According to SevenNet-0 (machine-learned potential), hexagonal Nb₃Sn in P6₃/mmc has a volume of 19 Å³ per atom. As measured, Nb3Sn (Pm-3n) has a volume of 18.64 Å³/atom (diffraction). According to GLLB-SC, tetragonal SnWO₅ in I4mm (P = 8 GPa) has a theoretical band gap of 4.5 eV. At the PET-OMat-S (machine-learned potential) level, Suzuki phase Na₆MnCl₈ shows a volume of 24 Å³ per atom. Experimentally, Na6MnCl8 (Fm-3m) has a volume of 23.59 Å³/atom (diffraction). At the MACE-MPA-0+D3(BJ) (machine-learned potential) level, hexagonal AlB₃Sb₄ in P6̄m2 (remark: doubtful: it relaxed to a cell whose proportions differ from the given one's by over 8%) shows a volume of 21 Å³ per atom. At the r²SCAN level, a 2D sheet of CdH₂O₂ (remark: without LO-TO splitting) shows a highest zone-center phonon frequency of 3860 cm⁻¹. At the GGA-PBE level, LuTaO4 in P-4m2 (remark: doubtful) shows a mean electron effective mass of 0.68 electron masses. At the SevenNet-l3i5 (machine-learned potential) level, tetragonal ordered In₀.₂Ga₀.₄Al₀.₄As in I4̄m2 (biaxially strained by +3% in the (001) plane) shows an energy relative to the unstrained cell of 11.56 meV/atom and a mean in-plane stress, positive in tension of 2.440 GPa. At the CHGNet 0.3.0 (machine-learned potential) level, cubic MnGa₄ in Im3̄m (-1% strain applied along the [110] axis) shows an energy relative to the unstrained cell of 0.208 meV/atom and a uniaxial stress, positive in tension of -0.415 GPa. According to r²SCAN, rock-salt ErSb in Fm-3m has a density of states within about 0.2 eV of the Fermi level of 3.616 states/eV per atom, a mean Fermi velocity of 0.619 10⁵ m/s, a spin polarisation near the Fermi level of -94.08 % and a largest spin moment on one atom of 2.685 μB. Experimentally, it has an ordered moment of 7 μB (for Er, at a low temperature, by neutron diffraction). According to GGA-PBE, ZrTaTi2Si4 in Cmmm (remark: doubtful: it includes the strain energy of another functional's geometry) has an energy relative to the Pmmm order of -5.879 meV/atom. According to rigid-ion Morse (force field), LiNbO3-type ZnGeO₃ in R3c (biaxially strained by +1% in the (101̄0) plane) has a volume of 10 Å³ per atom. According to HSE06@PBE, W4S7Se in P3m1 (-3% uniaxial strain along [11-20], other dimensions held) has a theoretical smallest direct gap of 2.101 eV.